Computed values

According to LDA, Zn3As2O8 (P-1, no. 2) has a reciprocal of the direction-averaged inverse hole effective mass of 1.670 m₀. At the PBEsol level, SrN6 (Fddd, no. 70) (at 7.5 GPa) shows a calculated minimum vertical band gap of 3.557 eV. At the AK13 level, ThOsH6 (R-3m) (at 2 GPa) shows a one-third of the trace of the high-frequency dielectric tensor of 7.735, a n∞ (orientational average) of 2.781 and an extraordinary minus ordinary refractive index of 0.099. According to MS-B86bl, MgPbCdO2ICl (Cm, no. 8) has a ΔHf of -1.24 eV atom⁻¹. According to N12, CsK2I3 (P-3m1, no. 164) has a frequency of the lowest Γ-point optical mode (negative values denote imaginary frequencies) of 37.13 cm^-1. When BN (F-43m) is measured, the volume is 5.91 Å³/atom (diffraction). According to B1WC, rock-salt BN has an average volume per atom of 5.2 Å³/atom. At the r2SCAN level, Bi2O2Se (I4/mmm, no. 139) (shear strain of +3% between the [001] and [110] directions) shows a frequency of the lowest Γ-point optical mode (negative values denote imaginary frequencies) of 20.37 cm^-1. According to PBEsol, LiZnPO4 (I-4, no. 82) has a ΔHf of -2.19 eV atom⁻¹. At the SOGGA level, CsSrH2F (P4/mmm, no. 123) (remark: doubtful) shows a reciprocal of the direction-averaged inverse hole effective mass of 0.640 m₀. According to r2SCAN, AgIrS2 (R-3m, no. 166) (remark: doubtful) has an electron band mass of 0.35 m₀. At the PBEsol level, Ba3Cu2Cd2As4 (P-3m1, no. 164) shows an average volume per atom of 25.2 Å³/atom. According to WC, Ni3In (I4/mmm) has a N(E) within ~0.2 eV of EF of 1.384 states/eV per atom and a Fermi-surface average of vF of 1.841 10⁵ m/s. At the WC level, ZnTl2SiP4 (I-42m, no. 121) shows a calculated minimum vertical band gap of 0.470 eV. According to r2SCAN, Sc3In3Ga2N8 (P2/m, no. 10) has an average volume per atom of 11.4 Å³/atom. At the SevenNet-0 (machine-learned potential) level, CuCd2InSe4 (Cm, no. 8) (+2% biaxial strain in (010), no Poisson relaxation) shows an energy relative to the unstrained structure of 6.560 meV/atom and an average in-plane stress (σxx + σyy)/2 (tensile > 0) of 1.826 GPa. At the r2SCAN level, Cu2CdSnSe3Te (Cm) (-1% biaxial strain in the (010) plane) shows an average volume per atom of 25.6 Å³/atom. Experiment gives YNbO4 (C2/c) a volume of 12.22 Å³/atom (diffraction). At the PBEsol level, YNbO4 (I41/amd, no. 141) shows an average volume per atom of 14.4 Å³/atom. According to HSE06, WNi3Ga2 (P4/mmm, no. 123) has a compression modulus of 205 GPa. At the PET-MAD-S 1.6 (machine-learned potential) level, NaAu3TiS4 (P-43m, no. 215) shows a compression modulus of 55 GPa. At the BLYP level, MgPb2SnSe2S2 (P2/m, no. 10) shows an average volume per atom of 27.5 Å³/atom. At the r2SCAN level, Sc3CuZn3Si2 (P-62m, no. 189) shows a ΔHf of -0.64 eV atom⁻¹. According to HSE06, NaLiCd2I6 (Cm, no. 8) has a calculated Eg of 3.30 eV. At the r²SCAN+D3(BJ) level, RbNaTeCl6 (P312, no. 149) (-2.4% axial strain in the [1-100] direction) shows an energy relative to the unstrained structure of 0.469 meV/atom and an axial stress under uniaxial loading (tensile positive) of -0.199 GPa. At the PET-OMat-S (machine-learned potential) level, Cr6ZnSi (P4/mmm, no. 123) shows a ΔHf of 0.03 eV atom⁻¹.